Relaxed structures from a DFT study of interstitial Ta in GaN (P63mc)

They can include metastable forms and reference structures, such as a clean host or a free molecule. Learned potentials proposed many of the starting structures, and made any amorphous part.

A periodic cell (Ga36N36Ta, charge -1), relaxed in r2SCAN with forces of up to 0.37 eV/Å left:
73
Lattice="9.5516 0 0 4.7758 8.2719 0 0 0 10.3689" pbc="T T T"
Ga 6.343 1.87 0.022
Ga 4.766 4.605 0.022
Ga 7.922 4.605 0.023
Ga 3.166 1.861 0.075
Ga 9.522 1.864 0.07
Ga 6.349 7.364 0.066
N 11.113 4.37 1.626
N 9.315 7.484 1.637
N 12.907 7.477 1.643
Ta 11.108 6.437 1.73
N 6.34 1.841 1.967
N 3.179 1.869 2.013
N 9.502 1.869 2.009
N 4.741 4.614 1.967
N 7.931 4.61 1.969
N 6.343 7.345 2.003
Ga 1.565 0.937 2.576
Ga 4.766 0.864 2.598
Ga 7.914 0.865 2.594
Ga 3.104 3.749 2.598
Ga 6.336 3.686 2.581
Ga 9.571 3.748 2.596
Ga 4.686 6.465 2.592
Ga 7.998 6.462 2.593
Ga 11.105 6.444 3.871
N 1.569 0.937 4.532
N 6.342 3.693 4.527
N 4.739 0.922 4.569
N 7.947 0.92 4.565
N 3.14 3.689 4.569
N 9.546 3.686 4.57
N 4.747 6.468 4.563
N 7.936 6.469 4.566
Ga 6.343 1.85 5.156
Ga 9.535 1.848 5.162
Ga 3.153 1.851 5.164
Ga 4.745 4.615 5.156
Ga 7.939 4.615 5.154
Ga 6.342 7.381 5.161
Ga 11.121 4.476 5.399
Ga 9.416 7.435 5.388
Ga 12.824 7.433 5.39
N 11.128 6.441 5.694
N 3.138 1.839 7.109
N 9.541 1.839 7.105
N 6.34 1.864 7.104
N 4.757 4.604 7.103
N 7.918 4.601 7.099
N 6.34 7.387 7.105
N 9.409 7.43 7.343
N 12.823 7.434 7.343
N 11.113 4.47 7.356
Ga 11.118 6.445 7.677
Ga 1.563 0.932 7.799
Ga 4.733 1.01 7.78
Ga 7.946 1.012 7.781
Ga 3.22 3.635 7.781
Ga 9.457 3.634 7.779
Ga 6.338 3.69 7.771
Ga 4.824 6.421 7.78
Ga 7.856 6.419 7.777
N 4.752 1.03 9.694
N 7.935 1.032 9.694
N 3.245 3.647 9.694
N 6.343 3.692 9.724
N 9.444 3.65 9.691
N 4.836 6.402 9.693
N 7.859 6.401 9.69
N 11.125 6.458 9.732
N 1.569 0.938 9.762
Ga 11.12 4.478 10.098
Ga 9.408 7.439 10.111
Ga 12.837 7.441 10.115

A periodic cell (Ga36N36Ta, charge +5), relaxed in r2SCAN with forces of up to 0.20 eV/Å left:
73
Lattice="9.5516 0 0 4.7758 8.2719 0 0 0 10.3689" pbc="T T T"
Ga 3.138 1.872 0.013
Ga 9.468 1.868 0.013
Ga 7.912 4.562 0.013
Ga 6.312 7.357 0.008
Ga 9.526 7.351 0.012
Ga 6.351 1.865 0.062
N 4.729 4.584 1.901
N 11.076 4.592 1.902
N 12.672 7.372 1.901
N 6.3 1.834 1.998
N 9.471 1.85 1.954
N 3.126 1.854 1.966
N 7.899 4.572 1.954
N 6.301 7.349 2.025
N 9.506 7.349 1.966
Ga 4.652 6.398 2.446
Ga 4.708 0.916 2.549
Ga 1.515 0.967 2.458
Ga 3.122 3.722 2.497
Ga 7.933 6.396 2.457
Ga 11.121 6.411 2.497
Ga 7.894 0.918 2.581
Ga 6.303 3.673 2.58
Ga 9.501 3.683 2.569
N 7.893 0.922 4.54
N 1.54 0.951 4.52
N 6.305 3.672 4.54
N 9.508 3.686 4.526
N 3.129 3.786 4.465
N 4.623 6.382 4.478
N 7.932 6.426 4.52
N 11.181 6.386 4.466
N 4.65 0.882 4.611
Ta 6.236 7.311 4.915
Ga 3.108 2.046 4.97
Ga 9.663 7.238 4.968
Ga 6.309 1.841 5.19
Ga 9.431 1.891 5.186
Ga 4.728 4.547 5.186
Ga 7.914 4.517 5.185
Ga 11.079 4.595 5.172
Ga 12.64 7.392 5.187
Ga 3.332 0.119 6.386
N 6.427 7.423 6.929
N 3.136 1.828 7.131
N 6.354 1.864 7.126
N 9.483 1.863 7.115
N 4.746 4.605 7.114
N 7.918 4.574 7.113
N 11.095 4.602 7.106
N 9.489 7.367 7.132
N 12.7 7.373 7.115
Ga 7.92 0.938 7.794
Ga 3.138 3.74 7.78
Ga 6.335 3.684 7.794
Ga 9.51 3.687 7.784
Ga 4.664 6.404 7.788
Ga 11.146 6.414 7.78
Ga 1.425 1.054 7.903
Ga 7.965 6.271 7.903
Ga 4.925 1.039 7.991
N 7.906 0.94 9.722
N 3.139 3.68 9.696
N 6.328 3.674 9.722
N 9.503 3.685 9.71
N 11.093 6.447 9.696
N 4.747 6.452 9.697
N 1.538 0.928 9.777
N 4.74 0.935 9.827
N 7.909 6.436 9.776
Ga 4.742 4.589 10.327
Ga 11.088 4.6 10.331
Ga 12.682 7.382 10.327

A periodic cell (Ga36N36Ta, charge +2, atomic moments summing to 0.7 μB), relaxed in r2SCAN with forces of up to 0.31 eV/Å left:
73
Lattice="9.5516 0 0 4.7758 8.2719 0 0 0 10.3689" pbc="T T T"
Ga 6.341 1.86 0.016
Ga 7.911 4.545 -0.001
Ga 6.294 7.347 0.075
N 3.173 1.877 1.907
N 6.335 1.854 1.947
N 9.454 1.877 1.906
N 7.914 4.545 1.912
N 4.741 4.594 1.924
N 11.093 4.6 1.93
N 9.551 7.374 1.91
N 12.688 7.377 1.923
N 6.334 7.37 2.127
Ga 1.529 1.058 2.439
Ga 8.015 6.365 2.444
Ga 4.748 0.937 2.536
Ga 3.144 3.708 2.549
Ga 4.657 6.399 2.544
Ga 11.124 6.436 2.547
Ga 7.912 0.93 2.587
Ga 6.322 3.682 2.588
Ga 9.506 3.685 2.589
N 1.528 1.157 4.35
N 8.097 6.321 4.358
N 7.938 0.928 4.539
N 4.778 0.956 4.491
N 3.162 3.748 4.502
N 6.333 3.705 4.539
N 9.521 3.697 4.534
N 4.64 6.387 4.547
N 11.169 6.428 4.5
Ta 6.362 7.394 4.66
Ga 3.161 1.949 5.025
Ga 9.612 7.329 5.018
Ga 6.352 1.864 5.147
Ga 9.5 1.886 5.169
Ga 4.743 4.581 5.207
Ga 7.942 4.583 5.169
Ga 11.106 4.607 5.154
Ga 12.681 7.383 5.207
Ga 7.819 8.22 6.404
N 9.473 1.849 7.122
N 6.334 1.853 7.098
N 4.705 4.579 7.144
N 7.899 4.572 7.122
N 11.079 4.594 7.103
N 12.657 7.35 7.144
N 3.113 1.799 7.164
N 6.269 7.326 7.246
N 9.45 7.366 7.16
Ga 7.892 0.919 7.765
Ga 3.108 3.693 7.774
Ga 6.304 3.669 7.766
Ga 9.498 3.681 7.758
Ga 4.672 6.407 7.813
Ga 11.089 6.413 7.773
Ga 1.374 0.954 7.941
Ga 4.842 0.994 7.872
Ga 7.849 6.274 7.946
N 7.901 0.927 9.702
N 3.128 3.689 9.706
N 6.315 3.677 9.704
N 9.507 3.688 9.693
N 11.094 6.433 9.704
N 1.527 0.925 9.837
N 4.744 0.937 9.755
N 4.723 6.44 9.768
N 7.9 6.429 9.84
Ga 3.156 1.872 10.348
Ga 4.728 4.589 10.349
Ga 12.675 7.37 10.348
Ga 9.451 1.876 10.362
Ga 11.088 4.6 10.354
Ga 9.534 7.366 10.351

A periodic cell (Ga36N36Ta, charge +1, atomic moments summing to 1.4 μB), relaxed in r2SCAN with forces of up to 0.36 eV/Å left:
73
Lattice="9.5516 0 0 4.7758 8.2719 0 0 0 10.3689" pbc="T T T"
Ga 3.157 1.854 0.044
Ga 6.343 1.877 0.024
Ga 9.529 1.857 0.039
Ga 4.77 4.602 0.023
Ga 7.918 4.603 0.025
Ga 6.346 7.371 0.037
Ta 11.12 6.449 1.631
N 11.114 4.421 1.696
N 9.36 7.458 1.699
N 12.875 7.461 1.7
N 6.338 1.839 1.973
N 3.163 1.855 1.986
N 9.517 1.857 1.981
N 4.737 4.613 1.973
N 7.936 4.611 1.976
N 6.341 7.359 1.98
Ga 1.564 0.933 2.586
Ga 4.742 0.909 2.585
Ga 7.936 0.911 2.582
Ga 3.133 3.697 2.583
Ga 6.337 3.688 2.592
Ga 9.544 3.699 2.58
Ga 4.734 6.461 2.58
Ga 7.949 6.46 2.579
Ga 11.106 6.437 3.851
N 1.567 0.936 4.532
N 7.935 0.908 4.549
N 6.343 3.693 4.534
N 9.553 3.707 4.55
N 4.727 6.464 4.547
N 7.96 6.466 4.548
N 4.75 0.908 4.555
N 3.134 3.706 4.553
Ga 3.155 1.852 5.158
Ga 6.342 1.855 5.168
Ga 9.531 1.852 5.156
Ga 4.75 4.612 5.167
Ga 7.936 4.613 5.165
Ga 6.343 7.375 5.155
Ga 11.122 4.43 5.437
Ga 9.374 7.462 5.433
Ga 12.862 7.457 5.426
N 11.12 6.447 5.614
N 3.145 1.845 7.101
N 9.533 1.845 7.098
N 6.338 1.861 7.112
N 4.755 4.604 7.111
N 7.921 4.604 7.108
N 6.34 7.379 7.098
N 12.807 7.425 7.348
N 11.115 4.491 7.359
N 9.425 7.423 7.356
Ga 11.118 6.445 7.679
Ga 1.562 0.932 7.776
Ga 4.737 1.015 7.79
Ga 7.941 1.015 7.786
Ga 3.222 3.638 7.79
Ga 9.454 3.639 7.788
Ga 6.339 3.691 7.773
Ga 4.823 6.416 7.786
Ga 7.855 6.415 7.787
N 1.568 0.936 9.74
N 4.753 1.023 9.708
N 7.933 1.025 9.704
N 3.236 3.651 9.708
N 6.345 3.694 9.73
N 9.453 3.655 9.705
N 4.827 6.404 9.704
N 7.866 6.405 9.705
N 11.125 6.454 9.754
Ga 11.12 4.451 10.117
Ga 9.39 7.451 10.119
Ga 12.857 7.454 10.118

A periodic cell (Ga36N36Ta, atomic moments summing to 0.7 μB), relaxed in r2SCAN with forces of up to 0.33 eV/Å left:
73
Lattice="9.5516 0 0 4.7758 8.2719 0 0 0 10.3689" pbc="T T T"
Ga 6.335 1.865 0.024
Ga 9.52 1.854 0.05
Ga 4.759 4.596 0.023
Ga 7.91 4.596 0.02
Ga 6.341 7.363 0.047
Ga 3.158 1.852 0.062
N 11.089 4.409 1.668
Ta 11.15 6.478 1.693
N 9.326 7.441 1.668
N 12.908 7.474 1.66
N 6.331 1.832 1.969
N 3.17 1.857 2.001
N 9.504 1.852 1.991
N 4.73 4.608 1.971
N 7.923 4.602 1.972
N 6.332 7.35 1.989
Ga 1.564 0.934 2.58
Ga 4.755 0.862 2.595
Ga 7.915 0.887 2.594
Ga 3.1 3.726 2.59
Ga 6.325 3.678 2.586
Ga 9.546 3.704 2.576
Ga 4.71 6.453 2.59
Ga 7.95 6.454 2.576
Ga 11.23 6.552 3.868
N 1.572 0.94 4.531
N 6.343 3.693 4.53
N 9.558 3.717 4.545
N 7.968 6.466 4.545
N 4.742 0.92 4.565
N 7.955 0.925 4.569
N 3.139 3.701 4.558
N 4.748 6.473 4.564
Ga 3.156 1.858 5.163
Ga 6.342 1.852 5.164
Ga 9.546 1.869 5.155
Ga 4.748 4.614 5.162
Ga 7.939 4.615 5.154
Ga 6.362 7.381 5.154
Ga 11.129 4.485 5.393
Ga 9.412 7.449 5.404
Ga 12.887 7.472 5.458
N 11.141 6.46 5.655
N 3.141 1.842 7.108
N 9.536 1.844 7.098
N 6.335 1.858 7.111
N 4.752 4.601 7.108
N 7.915 4.599 7.097
N 6.34 7.382 7.097
N 11.109 4.483 7.339
N 9.414 7.42 7.344
N 12.818 7.429 7.377
Ga 11.111 6.439 7.68
Ga 1.562 0.932 7.784
Ga 4.73 1.005 7.788
Ga 7.943 1.023 7.791
Ga 3.21 3.638 7.787
Ga 9.457 3.64 7.778
Ga 6.335 3.686 7.771
Ga 4.833 6.41 7.788
Ga 7.854 6.413 7.778
N 1.562 0.932 9.749
N 4.746 1.012 9.705
N 7.928 1.02 9.704
N 3.227 3.646 9.704
N 9.438 3.646 9.692
N 6.334 3.685 9.726
N 4.827 6.396 9.7
N 7.85 6.393 9.691
N 11.113 6.444 9.746
Ga 11.105 4.46 10.125
Ga 9.39 7.428 10.122
Ga 12.835 7.435 10.097

A periodic cell (Ga70N70Ta, atomic moments summing to 0.7 μB), relaxed in r2SCAN with forces of up to 0.18 eV/Å left:
141
Lattice="9.5516 5.5146 -5.1844 3.1839 11.0292 5.1844 11.1435 -2.7573 5.1844" pbc="T T T"
N 7.94 4.582 -3.28
N 11.148 4.585 -3.212
N 9.548 7.359 -3.211
Ga 9.514 3.652 -2.662
Ga 7.922 6.41 -2.663
Ga 6.362 3.67 -2.609
Ga 11.145 6.431 -2.624
N 9.478 3.625 -0.729
N 12.797 3.641 -0.71
N 6.364 3.671 -0.658
N 7.881 6.391 -0.73
N 14.404 6.406 -0.727
N 9.555 9.257 -0.71
N 12.752 9.262 -0.726
N 1.592 0.916 -0.612
N 15.924 3.695 -0.586
N 11.141 6.428 -0.633
N 11.164 11.936 -0.586
Ga 11.13 4.428 -0.223
Ga 9.402 7.42 -0.225
Ga 12.88 7.431 -0.25
Ga 3.192 1.841 -0.008
Ga 6.381 1.839 -0.024
Ga 9.532 1.819 0
Ga 12.74 1.845 0.042
Ga 4.786 4.602 -0.024
Ga 7.948 4.586 -0.019
Ga 14.324 4.605 0.006
Ga 17.504 4.62 0.026
Ga 6.343 7.341 -0.001
Ga 15.938 7.356 0.013
Ga 7.971 10.107 0.043
Ga 11.153 10.097 0.007
Ga 14.341 10.119 0.014
Ga 12.753 12.844 0.026
N 11.114 4.391 1.678
Ta 11.186 6.463 1.712
N 9.35 7.425 1.676
N 12.956 7.471 1.667
N 4.786 -0.911 1.922
N 6.389 1.852 1.924
N 1.609 4.597 1.92
N 4.801 4.601 1.925
N 7.967 4.597 1.942
N 19.079 7.342 1.941
N 15.898 12.847 1.942
N 3.192 1.84 1.955
N 9.542 1.831 1.955
N 15.915 1.84 1.954
N 12.748 1.866 1.987
N 14.3 4.614 1.957
N 17.481 4.603 1.961
N 6.356 7.344 1.955
N 15.93 7.346 1.969
N 7.993 10.103 1.987
N 11.149 10.071 1.957
N 14.326 10.117 1.97
N 17.509 10.106 1.973
N 12.728 12.834 1.962
N 9.553 12.858 1.954
Ga 4.813 0.915 2.523
Ga 3.201 3.705 2.523
Ga 20.697 6.475 2.539
Ga 15.955 14.683 2.54
Ga 7.96 0.922 2.588
Ga 11.154 0.948 2.598
Ga 14.328 0.924 2.595
Ga 6.379 3.679 2.589
Ga 9.565 3.684 2.58
Ga 12.684 3.736 2.605
Ga 15.891 3.678 2.587
Ga 4.779 6.427 2.588
Ga 7.97 6.436 2.581
Ga 14.307 6.447 2.606
Ga 17.509 6.427 2.607
Ga 9.581 9.11 2.607
Ga 6.4 9.181 2.598
Ga 12.737 9.156 2.608
Ga 15.911 9.184 2.605
Ga 7.966 11.942 2.596
Ga 11.133 11.918 2.586
Ga 14.32 11.945 2.608
Ga 19.059 9.146 2.673
Ga 17.449 11.927 2.674
Ga 11.288 6.55 3.893
N 7.964 0.927 4.538
N 14.336 0.919 4.548
N 6.38 3.68 4.55
N 15.887 3.688 4.542
N 4.786 6.427 4.539
N 11.141 11.909 4.541
N 20.687 11.94 4.536
N 7.965 11.954 4.547
N 9.553 -1.807 4.61
N 11.146 0.928 4.554
N 9.576 3.691 4.551
N 12.713 3.691 4.566
N 7.982 6.443 4.552
N 17.533 6.424 4.561
N 14.341 6.462 4.582
N 3.214 9.17 4.609
N 6.378 9.184 4.554
N 9.551 9.164 4.57
N 12.771 9.183 4.585
N 15.92 9.188 4.565
N 19.078 9.178 4.609
N 17.49 11.928 4.61
N 14.333 11.966 4.561
Ga 22.277 12.858 5.141
Ga 11.153 -0.904 5.204
Ga 9.544 1.84 5.179
Ga 12.749 1.841 5.162
Ga 7.975 4.602 5.199
Ga 14.308 4.611 5.205
Ga 6.363 7.342 5.179
Ga 15.96 7.354 5.208
Ga 4.795 10.107 5.204
Ga 7.968 10.12 5.164
Ga 11.149 10.082 5.205
Ga 14.351 10.14 5.209
Ga 17.502 10.102 5.234
Ga 20.694 10.109 5.178
Ga 19.104 12.863 5.178
Ga 11.143 4.462 5.409
Ga 9.425 7.42 5.418
Ga 12.928 7.458 5.478
N 11.16 6.44 5.664
N 14.321 4.596 7.161
N 15.956 7.354 7.162
N 11.144 10.1 7.162
N 14.35 10.137 7.162
N 17.51 10.107 7.175
N 11.133 4.46 7.335
N 9.429 7.407 7.339
N 12.862 7.423 7.378
Ga 11.137 6.427 7.718
Ga 12.766 3.639 7.849
Ga 9.536 9.233 7.85
Ga 15.925 9.191 7.804
Ga 14.403 6.414 7.864
Ga 12.76 9.263 7.864

A periodic cell (Ga36N36Ta, charge +3), relaxed in r2SCAN with forces of up to 0.29 eV/Å left:
73
Lattice="9.5516 0 0 4.7758 8.2719 0 0 0 10.3689" pbc="T T T"
Ga 6.341 1.859 0.022
Ga 6.296 7.347 0.067
N 3.158 1.873 1.922
N 9.453 1.871 1.916
N 7.909 4.544 1.915
N 4.739 4.595 1.922
N 11.088 4.598 1.925
N 9.538 7.365 1.921
N 12.687 7.375 1.922
N 6.325 1.848 1.953
N 6.336 7.367 2.168
Ga 1.521 1.059 2.433
Ga 8.017 6.353 2.433
Ga 4.738 0.932 2.537
Ga 3.139 3.714 2.539
Ga 4.642 6.392 2.547
Ga 11.124 6.43 2.539
Ga 7.901 0.926 2.586
Ga 6.314 3.675 2.586
Ga 9.506 3.684 2.584
N 1.511 1.119 4.4
N 8.064 6.316 4.399
N 4.754 0.943 4.498
N 7.922 0.924 4.539
N 6.322 3.696 4.538
N 9.519 3.692 4.531
N 3.159 3.767 4.495
N 11.179 6.421 4.494
N 4.696 6.424 4.559
Ta 6.44 7.426 4.639
Ga 3.17 1.981 5.023
Ga 9.638 7.324 5.023
Ga 6.336 1.856 5.153
Ga 9.459 1.893 5.181
Ga 7.93 4.54 5.18
Ga 4.746 4.596 5.207
Ga 11.1 4.607 5.161
Ga 12.691 7.381 5.208
Ga 7.864 8.254 6.419
N 3.117 1.803 7.146
N 6.335 1.855 7.101
N 9.467 1.852 7.124
N 4.709 4.583 7.141
N 7.9 4.566 7.122
N 11.08 4.594 7.105
N 6.271 7.331 7.147
N 9.457 7.368 7.143
N 12.661 7.353 7.141
Ga 7.89 0.919 7.772
Ga 3.112 3.703 7.776
Ga 6.302 3.669 7.773
Ga 9.501 3.682 7.767
Ga 4.68 6.413 7.798
Ga 11.099 6.412 7.776
Ga 1.372 0.962 7.927
Ga 4.858 1.003 7.894
Ga 7.856 6.273 7.926
N 7.899 0.928 9.707
N 3.129 3.686 9.706
N 6.314 3.674 9.708
N 9.506 3.686 9.698
N 11.093 6.435 9.705
N 1.526 0.919 9.824
N 4.739 0.934 9.769
N 4.731 6.444 9.757
N 7.896 6.43 9.823
Ga 4.73 4.591 10.343
Ga 11.088 4.6 10.349
Ga 12.677 7.371 10.344
Ga 3.15 1.871 10.353
Ga 9.45 1.873 10.363
Ga 7.909 4.544 10.362
Ga 9.532 7.361 10.352

A periodic cell (Ga70N70Ta, charge +3), relaxed in r2SCAN with forces of up to 0.15 eV/Å left:
141
Lattice="9.5516 5.5146 -5.1844 3.1839 11.0292 5.1844 11.1435 -2.7573 5.1844" pbc="T T T"
N 7.944 4.611 -3.219
N 11.093 4.62 -3.239
N 9.537 7.357 -3.211
Ga 6.361 3.686 -2.582
Ga 9.509 3.677 -2.584
Ga 7.954 6.439 -2.556
Ga 11.126 6.46 -2.582
Ga 12.552 3.739 -2.444
N 1.577 0.951 -0.632
N 6.368 3.686 -0.637
N 9.561 3.675 -0.642
N 12.723 3.676 -0.571
N 15.932 3.683 -0.561
N 7.962 6.44 -0.583
N 11.152 6.426 -0.638
N 14.33 6.419 -0.633
N 9.566 9.199 -0.638
N 12.737 9.179 -0.643
N 14.279 11.921 -0.609
N 11.135 11.955 -0.642
Ga 9.555 1.841 0.009
Ga 12.712 1.826 0.045
Ga 3.168 1.866 0.003
Ga 6.396 1.869 0.012
Ga 4.776 4.589 0.005
Ga 7.962 4.575 -0.021
Ga 11.116 4.608 0.042
Ga 14.326 4.603 0.048
Ga 12.738 7.348 0.003
Ga 15.923 7.336 0.015
Ga 6.371 7.354 0.039
Ga 9.577 7.368 -0.02
Ga 7.985 10.124 -0.019
Ga 11.158 10.118 -0.008
Ga 14.314 10.067 0.029
Ga 12.692 12.878 0.03
Ga 17.538 4.611 0.065
N 7.966 4.533 1.923
N 9.598 7.361 1.937
N 12.758 7.353 1.947
N 7.989 10.147 1.938
N 11.166 10.124 1.942
N 17.507 10.055 1.944
N 15.871 12.84 1.95
N 9.562 12.887 1.947
N 4.772 -0.953 1.974
N 3.182 1.822 1.953
N 6.368 1.82 1.962
N 9.561 1.834 1.957
N 12.729 1.836 1.978
N 15.912 1.846 1.984
N 1.593 4.597 1.963
N 4.776 4.575 1.96
N 11.143 4.589 1.974
N 14.33 4.587 1.984
N 17.514 4.598 2.001
N 15.925 7.333 1.966
N 19.099 7.34 1.974
N 14.327 10.099 1.964
N 12.725 12.874 1.965
N 6.381 7.36 2.157
Ga 8.059 6.354 2.446
Ga 6.348 9.316 2.447
Ga 9.581 9.209 2.54
Ga 7.98 0.942 2.612
Ga 11.142 0.919 2.616
Ga 14.321 0.927 2.611
Ga 4.772 0.951 2.615
Ga 3.174 3.666 2.596
Ga 6.366 3.662 2.599
Ga 9.568 3.652 2.603
Ga 12.738 3.668 2.611
Ga 15.925 3.681 2.631
Ga 4.695 6.388 2.571
Ga 11.193 6.423 2.568
Ga 14.332 6.425 2.602
Ga 17.512 6.427 2.629
Ga 20.699 6.437 2.598
Ga 12.734 9.182 2.598
Ga 15.898 9.156 2.6
Ga 19.116 9.164 2.602
Ga 14.275 11.919 2.609
Ga 7.973 11.997 2.568
Ga 11.134 11.952 2.599
Ga 17.473 11.76 2.741
N 8.09 6.31 4.417
N 6.325 9.362 4.417
N 11.229 6.4 4.523
N 14.336 6.429 4.548
N 9.588 9.213 4.505
N 12.745 9.19 4.55
N 15.921 9.2 4.543
N 19.101 9.202 4.547
N 7.973 12.039 4.524
N 11.147 11.958 4.55
N 9.548 -1.834 4.562
N 7.962 0.913 4.561
N 11.145 0.919 4.563
N 14.325 0.932 4.558
N 9.573 3.647 4.553
N 6.364 3.666 4.552
N 12.746 3.668 4.558
N 15.932 3.684 4.599
N 17.518 6.432 4.602
N 3.173 9.192 4.553
N 14.324 11.947 4.553
N 17.505 11.937 4.614
N 20.684 11.957 4.551
Ta 6.474 7.412 4.709
Ga 9.687 7.32 5.038
Ga 7.998 10.244 5.037
Ga 11.13 -0.904 5.206
Ga 9.558 1.819 5.206
Ga 12.735 1.838 5.198
Ga 7.981 4.505 5.186
Ga 11.16 4.569 5.187
Ga 14.321 4.6 5.19
Ga 12.776 7.363 5.196
Ga 15.902 7.366 5.164
Ga 11.178 10.131 5.182
Ga 14.331 10.114 5.193
Ga 17.508 10.08 5.226
Ga 20.692 10.114 5.187
Ga 4.708 10.174 5.186
Ga 19.109 12.863 5.232
Ga 22.274 12.879 5.2
Ga 7.931 8.256 6.465
N 11.129 4.603 7.138
N 14.309 4.608 7.144
N 12.719 7.363 7.146
N 15.869 7.391 7.109
N 11.185 10.135 7.137
N 14.328 10.122 7.141
N 9.52 7.368 7.159
N 17.504 10.115 7.158
Ga 12.721 3.675 7.781
Ga 11.169 6.416 7.8
Ga 14.314 6.441 7.784
Ga 12.765 9.198 7.797
Ga 15.905 9.219 7.787
Ga 9.709 9.283 7.931

A periodic cell (Ga36N36Ta, charge +1, atomic moments summing to 1.4 μB), relaxed in r2SCAN with forces of up to 0.14 eV/Å left:
73
Lattice="9.5516 0 0 4.7758 8.2719 0 0 0 10.3689" pbc="T T T"
Ga 6.341 1.859 0.016
Ga 9.451 1.873 0.006
Ga 7.909 4.545 0.006
Ga 6.29 7.344 0.059
N 3.165 1.874 1.91
N 6.337 1.856 1.943
N 9.456 1.873 1.917
N 7.912 4.547 1.917
N 4.737 4.584 1.917
N 11.089 4.599 1.936
N 9.546 7.372 1.904
N 12.677 7.378 1.916
N 6.318 7.359 2.094
Ga 8.001 6.375 2.448
Ga 4.746 0.936 2.529
Ga 1.529 1.034 2.453
Ga 4.648 6.395 2.534
Ga 7.91 0.927 2.591
Ga 3.141 3.705 2.554
Ga 6.319 3.682 2.59
Ga 9.502 3.683 2.598
Ga 11.117 6.437 2.552
N 1.529 1.147 4.36
N 8.104 6.316 4.355
N 7.938 0.93 4.542
N 4.782 0.96 4.474
N 3.162 3.748 4.506
N 6.334 3.708 4.541
N 9.516 3.689 4.54
N 4.64 6.392 4.516
N 11.165 6.434 4.503
Ta 6.382 7.384 4.652
Ga 3.161 1.941 5.021
Ga 9.6 7.337 5.023
Ga 6.348 1.864 5.144
Ga 9.51 1.878 5.174
Ga 4.743 4.599 5.199
Ga 7.944 4.591 5.173
Ga 11.1 4.608 5.152
Ga 12.691 7.378 5.198
Ga 7.814 8.222 6.423
N 6.338 1.857 7.099
N 9.474 1.854 7.128
N 4.712 4.585 7.138
N 7.905 4.574 7.128
N 11.084 4.596 7.103
N 12.664 7.354 7.137
N 3.118 1.805 7.16
N 9.461 7.368 7.161
N 6.28 7.34 7.268
Ga 7.896 0.92 7.763
Ga 3.113 3.693 7.769
Ga 6.308 3.674 7.764
Ga 9.502 3.683 7.765
Ga 4.682 6.415 7.799
Ga 11.093 6.416 7.769
Ga 4.846 0.996 7.872
Ga 1.375 0.965 7.953
Ga 7.859 6.275 7.951
N 7.901 0.926 9.701
N 3.126 3.688 9.704
N 6.314 3.676 9.703
N 9.506 3.686 9.702
N 11.094 6.43 9.702
N 1.522 0.929 9.845
N 4.743 0.937 9.758
N 4.715 6.435 9.754
N 7.902 6.423 9.843
Ga 4.725 4.589 10.346
Ga 9.533 7.362 10.349
Ga 12.674 7.367 10.346
Ga 3.15 1.871 10.353
Ga 11.089 4.6 10.36

A periodic cell (Ga36N36Ta, charge +4, atomic moments summing to 0.8 μB), relaxed in r2SCAN with forces of up to 0.24 eV/Å left:
73
Lattice="9.5516 0 0 4.7758 8.2719 0 0 0 10.3689" pbc="T T T"
Ga 6.338 1.858 0.028
Ga 9.451 1.874 0.005
Ga 7.909 4.545 0.004
Ga 6.302 7.351 0.056
N 3.156 1.87 1.937
N 9.458 1.867 1.936
N 4.739 4.586 1.903
N 7.908 4.551 1.936
N 11.087 4.598 1.915
N 9.534 7.365 1.936
N 12.679 7.379 1.903
N 6.316 1.843 1.965
N 6.33 7.365 2.225
Ga 1.525 1.075 2.456
Ga 3.136 3.719 2.525
Ga 4.611 6.374 2.5
Ga 8.031 6.35 2.455
Ga 11.127 6.424 2.524
Ga 4.733 0.929 2.55
Ga 7.896 0.925 2.585
Ga 6.311 3.671 2.585
Ga 9.509 3.687 2.586
N 4.722 0.923 4.533
N 7.917 0.925 4.537
N 1.53 1.085 4.473
N 6.32 3.691 4.537
N 9.518 3.692 4.533
N 3.156 3.781 4.481
N 4.667 6.407 4.53
N 8.045 6.35 4.472
N 11.19 6.41 4.481
Ta 6.363 7.382 4.544
Ga 3.177 2.022 5.026
Ga 9.678 7.309 5.026
Ga 6.331 1.853 5.165
Ga 9.448 1.897 5.196
Ga 7.928 4.529 5.195
Ga 4.748 4.581 5.205
Ga 11.096 4.604 5.164
Ga 12.679 7.39 5.205
Ga 7.876 8.259 6.392
N 3.119 1.787 7.122
N 6.333 1.853 7.106
N 9.468 1.857 7.131
N 4.72 4.589 7.133
N 7.904 4.565 7.13
N 11.082 4.595 7.103
N 6.316 7.358 7.084
N 9.444 7.376 7.121
N 12.672 7.359 7.134
Ga 7.892 0.927 7.78
Ga 3.116 3.711 7.771
Ga 6.31 3.666 7.78
Ga 9.504 3.684 7.778
Ga 4.696 6.422 7.772
Ga 11.109 6.411 7.771
Ga 1.377 0.978 7.929
Ga 4.861 1.004 7.903
Ga 7.872 6.271 7.928
N 7.901 0.935 9.713
N 3.131 3.68 9.696
N 6.32 3.672 9.713
N 9.505 3.686 9.708
N 11.089 6.44 9.696
N 4.744 6.452 9.734
N 1.529 0.92 9.828
N 4.736 0.933 9.774
N 7.897 6.432 9.828
Ga 4.735 4.589 10.323
Ga 11.089 4.6 10.338
Ga 12.678 7.376 10.322
Ga 3.151 1.871 10.36
Ga 9.532 7.363 10.359
